DFT results

Measurements on KAlSiO4 (P63) find a volume of 14.35 Å³/atom (diffraction). We ran r²SCAN+rVV10 on KAlSiO4 (R-3m) and found that its volume is 14.6 Å³/atom.
We ran DFT-r2SCAN on Cr₂CoB₂ (#71) and found that its net moment is 0.00 μB/atom.
We ran DFT-HSE06 on Ba₂CaMoO₆ (#87) and found that its net moment is 0.00 μB/atom.
When Rb₁₇Gd₅O₁₆ (#2) is calculated with DFT-r2SCAN, the energy of formation is -2.00 eV/atom.
When RbGaSnTe₄ (#23) is calculated with an optimally tuned hybrid (PBE-based), the tuned share of exact exchange at short range is 32.5 % and the spread of the Wannier function that it's tuned on is 2.88 Å².
We ran DFT-r2SCAN on RbPuO₄ (#123) and found that its calculated least direct gap is 0.98 eV.
We ran TASK on LiSi₄C₂N₃ (#36) and found that its calculated band gap is 3.02 eV.
When PN₃S₂Cl₂F₂ (#1) is calculated with r²SCAN+D4, the net moment is 0.00 μB/atom.
When MgAl₂Te₄ (#82) is calculated with DFT-r2SCAN, the volume is 32.9 Å³/atom.
We ran r²SCAN+rVV10 on BaSbO₂Cl (#63) and found that its density is 5.27 g/cm³, its energy above competing phases is -58 meV/atom and its cohesive energy is 4.80 eV/atom.
When BaLaTiO₄ (#129) is calculated with DFT-r2SCAN, the net moment is 0.00 μB/atom.
We ran DFT-r2SCAN on CsMgH₃ (#166) and found that its energy of formation is -0.34 eV/atom.
When K₄VI₆ (#229) is calculated with r²SCAN+rVV10, the calculated least direct gap is 2.37 eV.
When Co₂(AsO₄)F (#141) is calculated with r²SCAN+rVV10, the volume is 12.1 Å³/atom.
We ran DFT-r2SCAN on NiGa₄SiS₄ (#82) and found that its density is 4.23 g/cm³ and its cohesive energy is 3.75 eV/atom.
When Li₂(HF₂)F (#166) is calculated with DFT-PBE, the energy of formation is -2.52 eV/atom.
When CeNiSn (#62) is calculated with DFT-r2SCAN, the energy of formation is -0.62 eV/atom.
When Ta₂W₂C₃ (#166) is calculated with DFT-r2SCAN, the volume is 11.8 Å³/atom.
We ran DFT-r2SCAN on Os3Sb2As4 (P21/c) and found that its bulk modulus is 162 GPa.
When PbYF₅ (#11) is calculated with r²SCAN+rVV10, the density is 6.92 g/cm³, the energy above competing phases is 53 meV/atom and the cohesive energy is 5.37 eV/atom.
When CsAl₃F₁₀ (#12) is calculated with r²SCAN+rVV10, the density is 3.74 g/cm³ and the cohesive energy is 5.29 eV/atom.
When Y3PS3 (Pm-3m) is calculated with DFT-r2SCAN, the density is 3.83 g/cm³, the energy above competing phases is 106 meV/atom and the cohesive energy is 5.67 eV/atom.
When Rb₄Th₃O₈ (#166) is calculated with DFT-PBE, the energy of formation is -2.64 eV/atom.
We ran DFT-r2SCAN on Rh₃Te₂ (#63) and found that its energy of formation is -0.28 eV/atom.
We ran r²SCAN+rVV10 on Pb₄SbS₅ (#166) and found that its density is 7.19 g/cm³, its energy above competing phases is 95 meV/atom, its cohesive energy is 3.56 eV/atom and its states at Fermi level is 0.28 per eV per atom.
When cubic double perovskite Ba₂ScTaO₆ is calculated with DFT-PBE, the density is 6.96 g/cm³ and the cohesive energy is 6.67 eV/atom.
When antifluorite disodium telluride is calculated with DFT-HSE06, the calculated least direct gap is 2.93 eV.
When Tl₂BaI₄ (#65) is calculated with DFT-r2SCAN, the volume is 50.4 Å³/atom.
When TlAsO₂ (#15) is calculated with HSE06+D3, the volume is 18.5 Å³/atom.
When Hf₂Ni₂Hg (#65) is calculated with DFT-r2SCAN, the shear modulus is 52 GPa and the Young's modulus is 137 GPa.
We ran DFT-HSE06 on Rb₂RaBr₄ (#122) and found that its calculated least direct gap is 5.41 eV.
When Na₂PdH₆ (#225) is calculated with DFT-HSE06, the calculated band gap is 3.84 eV.